Formula, Space group, System, expt., Theory, Result
CaTa4O11, P6322, "Hf substituting for Ta (site 2 of 2), 1 in 8", -, DFT (LDA), total spin moment per cell 1 Bohr magnetons; maximum atom-resolved spin moment 0.376 Bohr magnetons
barium titanate, "P21/m, monoclinic", -, BaTiO3 (R3m): volume 12.85 Å³/atom (diffraction), DFT-PBEsol, V/N 18.8 Å³/atom